HSE06 hybrid DFT gives YBiO2F2 (P-4m2) (remark: doubtful: it includes the strain energy of another functional's geometry) a ΔE_f of -2.86 eV per atom.

optB88-vdW predicts that CsRbH2 (R3m) has a ΔE_f of -0.29 eV per atom.

optB86b-vdW predicts that Sc2MoC2 (C2/c) (remark: doubtful: it includes the strain energy of another functional's geometry) has a ΔE_f of -0.57 eV per atom.

DFT-LDA predicts that SrPdF6 (Fm-3m) has a ΔE_f of -2.49 eV per atom.

DFT-LDA gives Mg2AuIn (Fm-3m) a ΔE_f of -0.34 eV per atom.

GGA-PBEsol predicts that Mo2RhIr (Pmmm) has a ΔE_f of -0.26 eV per atom.

GGA-PBEsol gives PdV (Pm-3m) a ΔE_f of 0.05 eV per atom.

DFT-LDA gives SrSnS2 (R-3m) (remark: doubtful: it includes the strain energy of another functional's geometry) a ΔE_f of -1.36 eV per atom.

GGA-PBEsol predicts that Ba3SSe2 (Immm) has a ΔE_f of -2.10 eV per atom.

r2SCAN meta-GGA predicts that MgY4Se7 (Cm) has a ΔE_f of -2.06 eV per atom.

r2SCAN meta-GGA predicts that RuPt3 (Cmmm) has a ΔE_f of 0.07 eV per atom.

MACE-MPA-0 (machine-learned potential) predicts that IrCoZnGa (F-43m) has a ΔE_f of -0.26 eV per atom.

r2SCAN meta-GGA predicts that Mg4Au2In (R-3m) has a ΔE_f of -0.42 eV per atom.

GGA-PBEsol gives SrLaAuSTe2 (Cmcm) a ΔE_f of -1.38 eV per atom.

r2SCAN meta-GGA predicts that Ga2AlSb3 (C222) has a ΔE_f of -0.24 eV per atom.

GAM gives Mg3Ga2O6 (R3m) (remark: doubtful: it includes the strain energy of another functional's geometry) a ΔE_f of -1.97 eV per atom.

r2SCAN meta-GGA gives Ir5Ru3 (P4/mmm) a ΔE_f of -0.04 eV per atom.

r2SCAN+D3(BJ) gives AlPS4 (I-4) a ΔE_f of -0.76 eV per atom.

HSE06 hybrid DFT gives ScCu2Al3 (P6/mmm) a ΔE_f of -0.37 eV per atom.

r2SCAN meta-GGA predicts that Sr2MgBi2 (Cmc2_1) has a ΔE_f of -0.97 eV per atom.

HSE06 hybrid DFT gives Sr2ZnCd3Ga2Si2 (C2) a ΔE_f of -0.32 eV per atom.

r2SCAN meta-GGA predicts that Ga3AlP2Bi2 (R3m) has a ΔE_f of -0.14 eV per atom.

RPA@r2SCAN gives RbLi2F3 (I4/mmm) (remark: doubtful: it includes the strain energy of another functional's geometry) a ΔE_f of -3.05 eV per atom.

GGA-PBEsol gives K2TlAsI6 (R3) a ΔE_f of -0.95 eV per atom.

r2SCAN meta-GGA predicts that PtGeSi (P-62m) (remark: doubtful: it relaxed to a cell whose proportions differ from the given one's by over 8%) has a ΔE_f of -0.06 eV per atom.

r2SCAN meta-GGA predicts that InGaSe2 (P2_1/m) has a ΔE_f of -0.53 eV per atom.

r2SCAN+SOC gives BaAgSi3 (I4mm) a ΔE_f of -0.20 eV per atom.

r2SCAN meta-GGA gives Rh2CuAl5 (Pm) a ΔE_f of -0.59 eV per atom.

PET-OMat-S (machine-learned potential) predicts that kesterite Cu2ZnSnSe4 (I-4) has a ΔE_f of -0.39 eV per atom. In experiments on Cu2ZnSnSe4 (I-4), the formation enthalpy is -392 kJ/mol (calorimetry of direct synthesis from the elements).

GGA-PBEsol gives SrAu2Al (R-3m) a ΔE_f of -0.63 eV per atom.

PET-OMAD-S (machine-learned potential) gives ditantalum carbide (Ta2C) (P-31m) a ΔE_f of -0.66 eV per atom. Experimentally, Ta2C (P-3m1) has a formation enthalpy of -210 kJ/mol (298.15 K).

WC gives Li2GeO3 (Cmc21) (remark: doubtful: it includes the strain energy of another functional's geometry) a ΔE_f of -1.97 eV per atom.